Computed values

r²SCAN-L gives YbPd₂ [No. 227] a cell volume per atom of 18 A^3/atom.
DFT-HSE06 predicts that stannite Cu2ZnSiTe4 [I-42m] (-3% biaxial strain in the (110) plane) has a cell volume per atom of 26 A^3/atom.
DFT (LDA) gives TaNi [No. 221] a cell volume per atom of 14 A^3/atom.
DFT-r2SCAN gives Ca₄TeSF₄ [No. 65] (-1.2% uniaxial strain along [010]) a cell volume per atom of 18 A^3/atom.
vdW-DF predicts that Li2CaMgF6 [R3] has a cell volume per atom of 12 A^3/atom.
BEEF-vdW gives Au₃Cu₂ [No. 164] a cell volume per atom of 18 A^3/atom.
As measured, CdS (F-43m) at ambient pressure has a volume of 24.81 Å³/atom (diffraction). PET-MAD-S 1.6 (machine-learned potential) predicts that CdS [R3m] (at 3 GPa) has a cell volume per atom of 24 A^3/atom.
DFT-r2SCAN predicts that ordered In₀.₆Ga₀.₄As₀.₆Sb₀.₄ [No. 119] (-1.6% uniaxial strain along [100]) has a cell volume per atom of 28 A^3/atom.
Experiment gives SnO (P4/nmm) a volume of 17.48 Å³/atom (diffraction). rev-vdW-DF2 predicts that SnO [P63mc] has a cell volume per atom of 19 A^3/atom.
Experiment gives unstrained NbS (P63/mmc) a volume of 15.42 Å³/atom (diffraction). MACE-MPA-0 (machine-learned potential) gives NiAs-type NbS (-1.5% uniaxial strain along [11-20]) a cell volume per atom of 16 A^3/atom.
In experiments on unstrained ZnS (15-layer polytype, R3m), the volume is 19.85 Å³/atom (diffraction). PET-OMat-S (machine-learned potential) gives 15R-ZnS [No. 160] (-1.5% uniaxial strain along [0001]) a cell volume per atom of 20 A^3/atom.
GFN1-xTB (tight binding) predicts that ordered W₀.₅Mo₀.₅S₀.₅Se₁.₅ [No. 6] (remark: doubtful: it relaxed to a cell whose proportions differ from the given one's by over 8%) has a cell volume per atom of 19 A^3/atom.
SevenNet-l3i5 (machine-learned potential) predicts that Tl₃ClBr₂ [No. 164] has a cell volume per atom of 37 A^3/atom.
r²SCAN+rVV10 predicts that TaW2S2Se4 [P3m1] has a cell volume per atom of 20 A^3/atom.
Experiment gives Sr2TiO4 (I4/mmm) a volume of 13.58 Å³/atom (diffraction). DFT-PBEsol gives Ruddlesden-Popper Sr2TiO4 [I4/mmm] a cell volume per atom of 13 A^3/atom.
DFT-PBEsol gives ordered Cd₀.₂₅Zn₀.₇₅S [No. 121] a cell volume per atom of 20 A^3/atom.